monoclinic KNaZn3O4 (Cm), +1.5% biaxial strain in the (001) plane
functional: MACE-MPA-0 (machine-learned potential)
volume per atom: 14.3 A^3/atom

tetragonal Ta3Ir4Ag (P4/mmm)
functional: MACE-MPA-0 (machine-learned potential)
stiffness matrix element C44: 78.14 GPa
Hill-averaged Poisson ratio: 0.340
speed of sound (longitudinal, polycrystalline): 4.122 km/s
transverse acoustic velocity vT in polycrystalline form: 2.032 km/s
ΘD (elastic): 267.7 K

C2H3N (P21/c)
functional: LDA
average electron effective mass: 1.60 m_0

tetragonal RhCu (I41/amd)
functional: r²SCAN
D(E) averaged from about 0.2 eV below to about 0.2 eV above EF: 1.247 states/eV per atom
average Fermi velocity: 2.192 10⁵ m/s

hexagonal Ba3Mg3In2Ga (P-62m)
functional: GGA-PBEsol
remark: without LO-TO splitting
highest phonon wavenumber at q = 0 (without LO–TO splitting): 213 cm^-1

C8H6I4 (P-1)
functional: LDA
remark: doubtful
average electron effective mass: 4.96 m_0

rhombohedral Cs5AgAs2 (R-3m)
functional: PET-OMat-S+D3(BJ) (machine-learned potential)
remark: without LO-TO splitting
highest phonon wavenumber at q = 0 (without LO–TO splitting): 195 cm^-1

TiNi4Al5 (P4/mmm), -1% biaxial strain in the (001) plane
functional: r²SCAN
D(E) averaged from about 0.2 eV below to about 0.2 eV above EF: 0.471 states/eV per atom
total energy per atom referenced to zero strain: 2.058 meV/atom
direction-averaged in-plane stress σip (positive for tension): -2.354 GPa

tetragonal ZnCdTe2 (P-4m2)
functional: LMBJ
calculated Eg (direct): 2.063 eV

triclinic C10Br22 (P-1)
functional: rVV10
remark: doubtful: the cells may differ in a second way, such as a distortion that only some of them made, so their differences needn't come from the stated change
bulk modulus B0: 16 GPa

monoclinic YGaN2 (C2/m)
functional: HSE
calculated band-gap energy: 2.62 eV

triclinic K2In2IBr5 (P1)
functional: GW (G0W0@HSE06)
calculated Eg (direct): 2.939 eV

rhombohedral ZnCd4S3Se2 (R3m)
functional: r²SCAN
formation energy per atom: -0.78 eV/atom

tetragonal CsAuO (I4/mmm)
functional: r²SCAN
calculated Eg (direct): 1.636 eV

Ca3Ag2Ga (P4/mmm), +1% biaxial strain in the (100) plane
functional: PET-MAD-S 1.6 (machine-learned potential)
volume per atom: 24.9 A^3/atom

monoclinic K2NiPbO4 (P2/m), spins alternating (010) planes
functional: GGA-PBEsol
calculated band-gap energy: 0.36 eV

orthorhombic Ge2SnC2 (Imm2)
functional: rev-vdW-DF2
D(E) averaged from about 0.2 eV below to about 0.2 eV above EF: 0.232 states/eV per atom

MnFe4Co2Pd (I4/mmm)
functional: HSE
D(E) averaged from about 0.2 eV below to about 0.2 eV above EF: 0.337 states/eV per atom
spin polarisation near the Fermi level: -29.84 %
maximum local spin moment: 3.475 μB

tetragonal Y4Rh2Co2BC (I4/mmm)
functional: TM
total magnetic moment per atom: 0.18 μ_B/atom

tetragonal Y4TiSb5 (I4/m)
functional: GGA-PBEsol
D(E) averaged from about 0.2 eV below to about 0.2 eV above EF: 0.450 states/eV per atom

orthorhombic K6O2ClBr (Cmmm)
functional: MACE-MPA-0 (machine-learned potential)
formation energy per atom: -1.46 eV/atom

orthorhombic Mg3CdF8 (Cmmm), +1.5% biaxial strain in the (100) plane
functional: LDA
remark: doubtful
directional harmonic mean hole mass ⟨1/mh*⟩⁻¹: 1.551 m_0

monoclinic C14H24Si2 (C2/m)
functional: HSE06+D3
remark: doubtful: two programs disagree under rVV10
unit-cell parameter c: 5.582 Å
experiment: a = 14.083, b = 10.649, c = 5.723 Å (single crystal, 173 K, single-crystal X-ray diffraction, on the paper's own axes)

hexagonal HgBeP (P63/mmc)
functional: MACE-MPA-0 (machine-learned potential)
volume per atom: 18.4 A^3/atom